We ran GW (G₀W₀@PBE) on CsLiTa2O6 [Pmm2] and found that its computed minimum vertical band gap is 5.583 eV. We ran PBEsol on In5AlP3As3 [P3m1] ([11-20], [1-100] shear strain component = +3.6%) and found that its computed minimum vertical band gap is 0.181 eV. We ran HSE06@PBE on ordered Hf0.5Zr0.5O2 [P-4m2] (-0.8% uniaxial strain parallel to [110]) and found that its computed minimum vertical band gap is 6.334 eV. Measurements on unstrained TaO2F (perovskite-type with empty A site, Pm-3m) find a band gap of 4.1 eV (powder, diffuse reflectance). When TaO2F [P42/mmc] (under biaxial strain of -3% in the (001) plane) is calculated with SCAN, the computed minimum vertical band gap is 2.985 eV. When 1T-HfS2 [P-3m1] (-1.2% biaxial strain in the (0001) plane) is calculated with GW (G₀W₀@PBE), the computed minimum vertical band gap is 2.782 eV. As measured, WO3 (P21/c) has a smallest direct gap of 3.5 eV (direct optical gap, photoelectrochemical). We ran PBE0@PBE on WO3 [R-3c] and found that its computed minimum vertical band gap is 2.729 eV. We ran HSE06@PBE on ordered GaTe0.25Se0.75 [P3m1] (ε_biax = +2.4% in the (0001) plane, all other strains zero) and found that its computed minimum vertical band gap is 0.530 eV. Experiment gives unstrained SbSI (paraelectric, Pnma) a smallest direct gap of 1.88 eV (along c, 298 K, E parallel to c, absorption edge). We ran HSE06 on SbSI [Pnma] (+2.25% uniaxial strain parallel to [001]) (remark: doubtful: the step to a band edge, which was taken from another method's bands, may not hold here) and found that its computed minimum vertical band gap is 2.307 eV. In experiments on In0.25Ga0.75N (alloy, wurtzite, P63mc), the band gap is 2.71 eV (film, spectroscopic ellipsometry). When ordered In0.25Ga0.75N [Amm2] (under biaxial strain of -1% in the (010) plane) is calculated with GLLB-SC, the computed minimum vertical band gap is 1.515 eV. When Pb2ZrTiSe6 [Cm] is calculated with r²SCANh, the computed minimum vertical band gap is 1.231 eV. When ordered Si0.5Ge0.5C7 [Imm2] (under biaxial strain of -1.5% in the (001) plane) is calculated with vdW-DF2, the computed minimum vertical band gap is 1.886 eV. In the lab, TiO2 (P42/mnm) shows a smallest direct gap of 3.2 eV (rutile). We ran r2SCAN on rutile TiO2 [P42/mnm] and found that its computed minimum vertical band gap is 2.220 eV.